Simulation summary

PBEsol run on SiGe (R3m), point defect Vac_Ge^{0} (next to 1 Ge and 3 Si), under +0.5% of biaxial strain in the (0001) plane ({111} on the underlying cubic axes), 32-atom cell, Si-rich finished: formation energy = 3.44 eV
PBE run on Zr2SnPtS8 (C2/m) finished: formation energy = -0.89 eV/atom
r²SCAN run on SnGeBi4Se4Te4, point defect Vac_Se^{0} (site 1 of 4) in a sheet, 28-atom cell (remark: doubtful) finished: electron affinity = 4.63 eV
PBEsol run on BaFe2P2 (I4/mmm) finished: volume = 17.4 Å³/atom [experiment: volume = 18.35 Å³/atom (diffraction)]
HSE06@PBE run on Ga3Al2P2As3 (Imm2), (100) face, 6.0 Å film finished: calculated band gap = 1.01 eV
PET-MAD-S 1.6+D3(BJ) (machine-learned potential) run on Al5P2As3 (I-4m2), (100) surface, 5.9 Å film finished: surface energy = 1.09 J/m2
PBEsol run on Ta2Nb2TeSe7, sheet finished: lattice constant a = 6.899 Å, lattice constant b = 11.95 Å, mean distance to the nearest neighbour = 2.597 Å, height between the outermost atoms = 3.584 Å, mean distance from Nb to its 6 nearest neighbours = 2.605 Å
PBEsol run on InGaAlAs3 (P3m1) finished: volume = 24.6 Å³/atom
MEAM (force field) run on PtFe (R-3m), (10-10) face, 3.9 Å film finished: surface energy = 2.43 J/m2
PBE run on AlGaN2, nanosheet (remark: doubtful: the cell and its end members may not have kept one structure) finished: energy of mixing from AlN and GaN as such sheets = 3.665 meV/atom
r²SCAN run on IrPt2PdSi4 (Pm), point defect Vac_Si^{0} (site 1 of 4), 32-atom cell finished: density of states within about 0.4 eV of the Fermi level = 0.244 states/eV per atom
PET-OMat-S (machine-learned potential) run on KLaHf2O6 (I-42m), point defect Sc_La, 1 in 4 finished: substitution energy = 1.14 eV